| Crystal | Symmetry | System | experiment | Theory | Remark | Theoretical direct band gap [eV] |
|---|---|---|---|---|---|---|
| Cs2SO4 | Pnma | - | - | HSE06+D3 | - | 7.26 |
| Ba₃Ta₂Se₉ | P2₁/c | - | band gap 1.6 eV (monoclinic Ba3TM2Se9 type, powder, 298 K, UV-vis diffuse reflectance) | rev-vdW-DF2 | - | 1.16 |
| rocksalt TmTe | - | 4f electrons treated as valence | band gap 0.3 eV (approximate value) | HSEsol | - | 0.58 |
| skutterudite IrSb₃ | - | structure relaxed at the r²SCAN level | - | DD-r2SCANH | - | 0.55 |
| rhombohedral Sb2Te3 | R-3m | on the r2SCAN+rVV10 structure | - | HSE | - | 0.43 |
| rhombohedral AgTaO₃ | R3c | structure relaxed at the r²SCAN level | - | mBJ | - | 2.61 |
| antifluorite Li₂Te | - | - | - | BLYP | - | 3.21 |
| zinc-blende BeS | F-43m | on the r2SCAN structure | - | DD-RSH-CAM | - | 7.47 |
| Cs2HgSn3S8 | P212121 | on the r2SCAN+rVV10 structure | band gap 2.72 eV (orthorhombic) | DD-RSH-CAM with spin-orbit coupling | - | 3.36 |
| Ag₇AsS₆ | P2₁3 | - | - | r2SCANh | - | 1.49 |
| KYbSiS₄ | P2₁ | - | - | PBE0 | - | 2.91 |
| CaI₂ | P3̄m1 | - | - | HSE | - | 5.41 |
| HoCoO3 | Pnma | - | - | HSE06+D3 | 4f levels left out | 3.28 |
| ZrSe₃ | P2₁/m | r2SCAN+rVV10 optimized structure | - | QSGW with the vertex | - | 1.59 |
| CaNb2O6 | Pbcn | on the r2SCAN structure | - | LC-ωPBE | - | 11.03 |
| RbSc(SeO₃)₂ | P6₃mc | structure relaxed at the r²SCAN level | optical gap 4.9 eV (298 K, UV-vis diffuse reflectance) | G0W0@r2SCAN | - | 7.38 |
| CuSCN | Pbca | - | CuSCN (rhombohedral beta-CuSCN, R3m): smallest direct gap 3.84 eV (film, UV-vis absorption) | B3LYP | - | 3.91 |
| B1 PbTe | - | - | smallest direct gap 0.32 eV (rocksalt, 300 K, direct) | PBE0 | - | 1.72 |
| orthorhombic ZnSb | Pbca | structure relaxed at the r²SCAN level | - | G0W0@r2SCAN, plus r2SCAN's shift by spin-orbit coupling | - | 0.86 |
| chalcopyrite CuFeS₂ | - | - | CuFeS2 (I-42d): smallest direct gap 0.76 eV (film, spectroscopic ellipsometry) | r2SCANh | - | 1.48 |
| ottemannite Sn₂S₃ | Pnma | - | - | RPBE | it relaxed far from the starting structure | 1.51 |
| cubic BaZrO3 | Pm-3m | - | smallest direct gap 4.86 eV (cubic perovskite, UV-visible transmittance) | B3LYP | - | 5.30 |
| Ba₂GaSe₄ | P2₁/c | - | band gap 1.63 eV (UV/vis/NIR diffuse reflectance) | vdW-DF-cx | - | 0.94 |
| SrZrO₃ | Pnma | - | - | r2SCAN+rVV10 | - | 4.32 |
| BaMgF₄ | Cmc2₁ | - | optical gap 9.5 eV (absorption onset from transmission and excitation spectra) | vdW-DF3-opt2 | - | 7.02 |
| chalcopyrite AgGaSe₂ | - | structure relaxed at the r²SCAN level | band gap 1.83 eV (chalcopyrite, 300 K) | DD-RSH-CAM with spin-orbit coupling | - | 1.79 |
| CsCuS₆ | P1̄ | r2SCAN+rVV10 optimized structure | band gap 2.2 eV | r2SCANh | - | 1.83 |
| malayaite (CaSnSiO₅) | - | - | - | vdW-DF3-opt2 | - | 3.45 |
| calciotantite (CaTa₄O₁₁) | - | - | band gap 4.5 eV (optical transmission) | r2SCAN, corrected for spin-orbit coupling | - | 4.04 |
| Cs2HgCl4 | Pnma | - | - | HSEsol | - | 4.36 |
| Na2ZnSn2S6 | Fdd2 | on the r2SCAN+rVV10 structure | band gap 2.71 eV (orthorhombic) | QSGW | - | 4.01 |
| HfGeO₄ | I4₁/a | - | - | HSE | - | 6.39 |